Simulation summary

Calculations on HfTi2GeO8 in Cmmm, No. 65 with PBEsol (remark: without LO-TO splitting) yield a highest zone-center phonon frequency of 801 cm-1.
Calculations on Nb2Se3 in P21/m, No. 11 with PET-OMAD-S (machine-learned potential) (remark: without LO-TO splitting) yield a highest zone-center phonon frequency of 302 cm-1.
With PBEsol, we obtain for TaRu3 in P63/mmc, No. 194 (remark: without LO-TO splitting) a highest zone-center phonon frequency of 232 cm-1.
With r2SCAN, we obtain for Hf3Mn2In in Cmmm, No. 65 (lattice parameters set to Hf3Ti2In values) (remark: without LO-TO splitting) a highest zone-center phonon frequency of 167 cm-1.
With HSE06, we obtain for Ta4Pd5Au in Cmmm (remark: without LO-TO splitting) a highest zone-center phonon frequency of 202 cm-1.
With r2SCAN, we obtain for PbZn4SeTe4 in I4/mmm, No. 139 (remark: without LO-TO splitting) a highest zone-center phonon frequency of 150 cm-1.
With r2SCAN, we obtain for Mg4TaNbN6 in Cm (at 2.5 GPa) (remark: without LO-TO splitting) a highest zone-center phonon frequency of 835 cm-1.
Calculations on AgInTe2 (silver indium ditelluride) in R3m, No. 160 with LDA (remark: without LO-TO splitting) yield a highest zone-center phonon frequency of 184 cm-1. Experimentally, AgInTe2 (I-42d) has a highest zone-centre phonon of 168 cm⁻¹ (far-infrared reflectivity).
Calculations on Ir7Sn in Fm-3m, No. 225 with PBEsol (remark: without LO-TO splitting) yield a highest zone-center phonon frequency of 224 cm-1.
With HSE06, we obtain for Ti4NbCo in P4/mmm, No. 123 (remark: without LO-TO splitting) a highest zone-center phonon frequency of 289 cm-1.
With r2SCAN+D3(BJ), we obtain for Pt3TeS2Se3 in Cm, No. 8 (-1% strain applied along the [010] axis) (remark: without LO-TO splitting) a highest zone-center phonon frequency of 324 cm-1.
Calculations on BGa3P3Sb in P3m1, No. 156 with PBEsol (remark: without LO-TO splitting) yield a highest zone-center phonon frequency of 666 cm-1.
With r2SCAN, we obtain for Ba2ReH7 in Cm, No. 8 ((001) plane strained biaxially by -1.6%) (remark: without LO-TO splitting) a highest zone-center phonon frequency of 2022 cm-1.
With PBEsol0+SOC, we obtain for MgCd4O5 in I-4 (-1.5% uniaxial strain along [001]) (remark: without LO-TO splitting) a highest zone-center phonon frequency of 526 cm-1.
Calculations on ZrTiGe2Si2 in C2, No. 5 with PBEsol (remark: without LO-TO splitting) yield a highest zone-center phonon frequency of 379 cm-1.
With PBEsol, we obtain for InN in F-43m (remark: without LO-TO splitting) a highest zone-center phonon frequency of 453 cm-1. Experiment gives InN (F-43m) a highest zone-centre phonon of 457 cm⁻¹ (film, Raman scattering).
With HSE06, we obtain for SrNiSi2 in R-3m (remark: without LO-TO splitting) a highest zone-center phonon frequency of 336 cm-1.
With HSE06, we obtain for Mo3Cr in Immm, No. 71 ((001) plane strained biaxially by +2%) (remark: without LO-TO splitting) a highest zone-center phonon frequency of 309 cm-1.
Calculations on MoRu3 in P63/mmc, No. 194 with HSE06 (remark: without LO-TO splitting) yield a highest zone-center phonon frequency of 249 cm-1.
With PBEsol, we obtain for MoP2 (molybdenum diphosphide) in C2/m, No. 12 (remark: without LO-TO splitting) a highest zone-center phonon frequency of 476 cm-1.
Calculations on NbOCl2Br in C2/m, No. 12 with r2SCAN+D3(BJ) (remark: without LO-TO splitting) yield a highest zone-center phonon frequency of 410 cm-1.
Calculations on Ag6TeO6 (silver orthotellurate) in R-3, No. 148 with SevenNet-0 (machine-learned potential) (remark: doubtful: it relaxed to a cell whose proportions differ from the given one's by over 8%; without LO-TO splitting) yield a highest zone-center phonon frequency of 524 cm-1.
With MACE-MPA-0 (machine-learned potential), we obtain for Hf4RhZn in P4/mmm, No. 123 ((001) plane strained biaxially by +3%) (remark: without LO-TO splitting) a highest zone-center phonon frequency of 151 cm-1.
With MACE-MPA-0 (machine-learned potential), we obtain for TiCo2Al in Fm-3m, No. 225 (lattice parameters set to TiAg2Al values) (remark: without LO-TO splitting) a highest zone-center phonon frequency of 180 cm-1.
Calculations on ordered Cd0.25Hg0.75Te in I-42m, No. 121 (+6.75% shear deformation between [001] and [110]) with r2SCAN (remark: without LO-TO splitting) yield a highest zone-center phonon frequency of 146 cm-1.
With PET-MAD-S 1.6 (machine-learned potential), we obtain for TaNb3Ni2 in Amm2 (-1.6% biaxial strain in the (100) plane) (remark: without LO-TO splitting) a highest zone-center phonon frequency of 265 cm-1.
With r2SCAN, we obtain for ordered Cd0.25Zn0.75S in Amm2, No. 38 ((001)-plane biaxial strain: +1.6%, cell clamped out of plane) (remark: without LO-TO splitting) a highest zone-center phonon frequency of 321 cm-1.
Calculations on wurtzite zinc(II) sulfide in P63mc, No. 186 with r2SCAN (remark: without LO-TO splitting) yield a highest zone-center phonon frequency of 339 cm-1. Experimentally, ZnS (F-43m) has a highest zone-centre phonon of 277.5 cm⁻¹ (16 K, Raman scattering).
Calculations on BaCaN4 in C2 (-3% biaxial strain in the (001) plane) with PBEsol (remark: without LO-TO splitting) yield a highest zone-center phonon frequency of 1603 cm-1.
Calculations on RbBeP in P-6m2, No. 187 with HSE06 (remark: without LO-TO splitting) yield a highest zone-center phonon frequency of 601 cm-1.
With MACE-MPA-0 (machine-learned potential), we obtain for Ta4W in R-3m, No. 166 (-4.5% strain applied along the [11-20] axis) (remark: without LO-TO splitting) a highest zone-center phonon frequency of 164 cm-1.
With GFN1-xTB (tight binding), we obtain for ordered Sn0.6Ge0.2Si0.2 in R3m, No. 160 (+5.4% shear deformation between [1-100] and [0001]) (remark: without LO-TO splitting) a highest zone-center phonon frequency of 373 cm-1.